DFT results

## LuScSi2O7 [C2], applied [010]–[001] shear of +3.6%
DFT (PBEsol) results
conduction-band effective mass: 2.09 mₑ

## MoReS4, sheet, +0.8% biaxial strain in its plane
DFT (PBE) results
⟨d_NN⟩: 2.396 angstrom
vertical height h between the lowest and highest atoms: 3.228 angstrom
minimum distance from Re to its nearest neighbors: 2.380 angstrom
d_max from Re to its first coordination shell: 2.415 angstrom

## Zr2CSn MAX phase [P63/mmc]
DFT (PBEsol) results
second-order elastic constant C33: 250.3 GPa
second-order elastic constant C44: 100.4 GPa
Poisson's ratio (Voigt–Reuss–Hill average): 0.235
longitudinal sound velocity v_l (polycrystalline): 5.925 km s⁻¹
polycrystalline transverse sound velocity: 3.487 km s⁻¹
θ_D from the mean sound velocity: 442.5 K

## InGaAl4P6 [C222], -1.5% uniaxial strain along [010]
GFN1-xTB (tight binding) results
cell volume per atom: 22.2 Å³/atom

## Ge5Si9 [Cm], applied [001]–[010] shear of +2.4%
Tersoff (force field) results
ΔE vs. the undeformed cell: 2.455 meV per atom
shear stress: 1.574 GPa

## HfZr2Se6, sheet
BLYP results
electron affinity: 4.80 eV

## Sr3Bi2O8 [R-3m]
PET-MAD-S 1.6 (machine-learned potential) results
lowest zone-center optical phonon frequency (negative if imaginary): -113.2 cm-1

## rosiaite-type strontium metaantimonate, biaxially strained by -1.2% in the (0001) plane
DFT (PBE) results
static k value: 9.3

## iron monoaluminide [Pm-3m], biaxially strained by +1% in the (001) plane
MEAM (force field) results
cell volume per atom: 12.5 Å³/atom
measured: unstrained FeAl (Pm-3m): volume = 12.32 Å³/atom (diffraction)

## ScInGa2O6 [R3]
DFT (PBEsol) results
remark: doubtful
directionally averaged hole effective mass (harmonic mean): 1.819 mₑ

## In7Sb [P-6m2]
PET-MAD-S 1.6 (machine-learned potential) results
remark: without LO-TO splitting
highest-frequency Γ mode without LO–TO splitting: 109 cm-1

## Er3AlN [Pm-3m]
MS2 results
remark: doubtful: it includes the strain energy of another functional's geometry
formation energy: -1.22 eV/atom

## rutile GeO2 [P42/mnm], +1.6% biaxial strain in the (001) plane
DFT-LDA results
cell volume per atom: 9.3 Å³/atom
measured: unstrained GeO2 (P42/mnm): volume = 9.20 Å³/atom (diffraction)

## InGa4AlN6 [P3m1], -2% axial strain in the [0001] direction
DFT (PBEsol) results
conduction-band effective mass: 0.17 mₑ

## tungsten mononitride [P63/mmc], under an applied pressure of 8 GPa
SevenNet-0 (machine-learned potential) results
cell volume per atom: 10.1 Å³/atom
measured: WN (P-6m2) at ambient pressure: volume = 10.23 Å³/atom (diffraction)

## Sn2NBr, ultrathin sheet, uniaxially strained in-plane by +1.6%, normal to a shortest lattice vector, remaining dimensions unchanged
HSE06@PBE results
calculated band gap: 1.12 eV